DFT results

compound  space group  functional  calculated band gap [eV]  expt.
Ga$_{2}$CoFe$_{4}$  #166  r²SCAN  0.00  -
BeGaAlO4  Pnma  HSE06  6.51  -
BeMgS$_{2}$  #33  GW (G0W0@r2SCAN)  6.05  -
AgInTeSe  I212121  HSE06  0.92  -
Sn$_{2}$Cu$_{2}$CaTe$_{4}$  #119  HSE06  0.22  -
BiLa$_{3}$Se$_{3}$  #221  HSE06  0.86  -
Sn$_{4}$GaTlK$_{2}$  #9  HSE06  0.57  -
CdLuCsSe$_{3}$  #63  HSEsol  3.04  -
MnGeO$_{4}$  #65  r²SCAN  1.36  -
BiSbTe$_{3}$  #10  HSE06  0.64  -
Be2SnGeP4  P2221  HSE06  1.56  -
WRb$_{2}$O$_{2}$F$_{4}$  #2  HSE06  5.83  -
Sn$_{2}$Zn$_{3}$P$_{4}$Te  #22  HSE06  1.48  -
AlNaSi$_{5}$  #36  HSE06  0.44  -
In$_{7}$AuBa$_{6}$O$_{16}$  #122  r²SCAN  2.22  -
W$_{4}$Sc$_{3}$CoY$_{4}$O$_{24}$  #9  r2SCAN+rVV10  1.93  -
wurtzite copper monochloride  #186  DD-r2SCANH with spin-orbit coupling  3.12  CuCl (F-43m): band gap 3.4 eV
lead titanium oxide (PbTiO$_{3}$)  #148  r2SCANh  3.14  -
lithium titanium oxyphosphate (LiTiO(PO$_{4}$))  #62  r2SCAN+rVV10  3.68  -
HfGeTe$_{4}$  #31  HSE06  0.87  HfGeTe4 (Cmc21): optical gap 0.6 eV (assuming an indirect gap, at room temperature, from a Tauc plot of absorption)
KHI$_{2}$  #59  r2SCANh  4.75  -
ZrHf$_{2}$O$_{6}$  #74  HSE06  5.66  -
ZnRu$_{2}$Mo  #225  HSE06  0.00  -
V$_{3}$TlO$_{9}$  #9  r2SCAN+rVV10  2.63  -